At the DFT (PBE) level, ordered Ga0.25Sc0.5Al0.25N in Pm, No. 6 shows an avg. distance from Al to its 4 NNs of 1.936 Å and an avg. distance from Sc to its 4 NNs of 2.102 Å.

According to DFT (LDA), SnBiSbTe4 in R3m, No. 160 has a calculated largest energy gap near the Fermi level of 0.229 eV and a calculated ε(lowest unoccupied) − ε(highest occupied) of 0.229 eV.

According to HSE06+D3(BJ), Sn substituting for Ga in a sheet of GaSe (1 in 18) has a calculated largest energy gap near the Fermi level of 1.926 eV, a calculated ε(lowest unoccupied) − ε(highest occupied) of 0.365 eV, a net magnetic moment of the simulation cell (spin only) of 1 μ_B and a largest local spin magnetic moment μ_spin of 0.161 μ_B.

According to PBE0, a neutral N vacancy (V_N) (next to 1 Ge) in MgGeN2 in P3m1, No. 156 (36-atom simulation cell) has a calculated largest energy gap near the Fermi level of 1.901 eV and a calculated ε(lowest unoccupied) − ε(highest occupied) of 0.000 eV. Experiment gives MgGeN2 (Pna21) a band gap of 4.28 eV (film, optical transmittance).